Formula  Space group  Case  Functional  Remark  Result  lab value
Zn2PI  P-6m2  at 0.5 GPa  revPBE  without LO-TO splitting  highest Γ-point phonon frequency 222 cm^-1  -
Ba2 Co1 Hg1 O4  P4/mmm, #123  -  MACE-MPA-0 (machine-learned potential)  -  bulk modulus 58 GPa  -
O5 Ta2  Pmmn, #59  -  DFT (PBE)  -  volume 13.8 Å^3/atom  O5 Ta2 (Pmmm): volume 12.73 Å³/atom (diffraction)
ordered Mg0.5Zn0.5O  R-3m, #166  [0001] axis strained uniaxially by -1.2%  r2SCAN meta-GGA  doubtful  reciprocal of the direction-averaged inverse hole effective mass 1.125 mₑ  -
stannite-type Cu2MnSnS4  -  -  DFT (PBE)  -  net spin moment 0.60 Bohr magnetons per atom  saturation moment per atom 0.5875 μB (in a saturating field, 1.4 K, vibrating-sample magnetometry)
Al1 Ga2 In1 O6  R3, #146  -  MACE-MPA-0 (machine-learned potential)  -  C44 72.33 GPa; Poisson's ratio (Hill) 0.307; longitudinal wave speed c_L in a polycrystal 7.014 km s⁻¹; aggregate shear-wave velocity V_S 3.704 km s⁻¹; θ_D^el 564.8 K  -
c-Si  -  -  DFT (PBEsol)  -  theoretical smallest direct gap 2.516 eV  smallest direct gap 3.4 eV (298 K, at Γ)
InBiS2  P-6m2  at 3 GPa  DFT (PBE)  -  average Fermi velocity 3.911 10⁵ m/s  -
moganite (SiO2)  C2/c, #15  [001] axis strained uniaxially by -1%  HSE06@PBE  -  theoretical smallest direct gap 7.996 eV  unstrained SiO2 (P42/mnm): optical gap 8.75 eV (single crystal, 290 K, optical absorption threshold)
hexagonal Cr2N  -  -0.75% equibiaxial strain in (0001)  DFT (PBEsol)  -  ε_⊥ (normal to the (0001) plane) 0.856 %  -
Nb3 Se6 V1  P6322, #182  [1-100] axis strained uniaxially by +1.5%  DFT (PBEsol)  -  volume 19.5 Å^3/atom  -
Al1 B3 Ga2 P6  P3m1, #156  -  PBE+D3(BJ)  -  ρ 3.285 g/cm^3; mean NN distance 2.192 Å; a-axis length 3.209 Å; lattice parameter c 21.80 Å; mean first-shell distance ⟨R⟩ for the P site 2.291 Å  -